Computed values

Co2ZrSi2 [#139], +3% biaxial strain in the (100) plane / DFT (r2SCAN) / volume 13.8 Å3/atom
SnPtSe4 [#12] / vdW-DF2 / volume 27.6 Å3/atom
NaC9H7O7 [#2], -1.5% uniaxial strain along [001] / DFT (PBEsol) / volume 10.1 Å3/atom; vs lab value: unstrained NaC9H7O7 (P-1): volume = 10.08 Å³/atom (296 K, diffraction)
Zr3Pd4As4 [#121] / PET-MAD-S 1.6 (machine-learned potential) / volume 19.7 Å3/atom
Ba5P4 [#64] / DFT (r2SCAN) / volume 32.8 Å3/atom; vs lab value: Ba5P4 (Pnma): volume = 32.10 Å³/atom (diffraction)
CrMo3C2N2 [#187] / MACE-MPA-0 (machine-learned potential) / volume 9.8 Å3/atom
ZnNbVO6 [Cm], +2% uniaxial strain along [100] / DFT (r2SCAN) / volume 11.7 Å3/atom
Co5Ni3 [#65], +0.75% uniaxial strain along [100] / MEAM (force field) / volume 11.0 Å3/atom
C7H3F2As [#11] / vdW-DF2 / volume 13.3 Å3/atom
Cu3SbTe4 [#25], Aem2 order / PET-OMat-S (machine-learned potential) / volume 28.6 Å3/atom
pyrochlore Ca2Ta2O7, -1% uniaxial strain along [110] / hybrid DFT (HSE06) / volume 12.9 Å3/atom; vs lab value: unstrained Ca2Ta2O7 (Fd-3m): volume = 12.67 Å³/atom (diffraction)
Mg2AgAlS4 [Aem2] / PET-MAD-S 1.6 (machine-learned potential) / volume 22.0 Å3/atom
NdS3 [#63], at 2 GPa / rev-vdW-DF2 / volume 19.7 Å3/atom
CaCuOTe [#129] / MS-B86bl / volume 23.4 Å3/atom
In3Al2BAs6 [P3m1] / DFT (r2SCAN) / volume 24.2 Å3/atom
cubic Laves phase ZrCo2, +1.5% biaxial strain in the (001) plane / DFT (r2SCAN) / volume 13.5 Å3/atom; vs lab value: unstrained ZrCo2 (Fd-3m): volume = 13.89 Å³/atom (diffraction)
ZnSb2Te [#160] / BEEF-vdW / volume 33.5 Å3/atom
Ti4SnSiC2 [P-6m2] / DFT (PBEsol) / volume 13.6 Å3/atom
ScWNi [#74] / MACE-MPA-0 (machine-learned potential) / volume 16.3 Å3/atom
TiPdSi [P63mc] / MACE-MPA-0 (machine-learned potential) (remark: doubtful: it relaxed to a cell whose proportions differ from the given one's by over 8%) / volume 14.9 Å3/atom
GeH4 [C2/c] / rev-vdW-DF2 (remark: doubtful) / volume 13.2 Å3/atom
CoCuBi [#216] / DFT (PBEsol) / volume 18.1 Å3/atom
TiMo2TaSi4 [Pmm2], +2.4% biaxial strain in the (100) plane / DFT (r2SCAN) / volume 15.2 Å3/atom
MgSn2Se3 [Immm] / SOGGA / volume 24.3 Å3/atom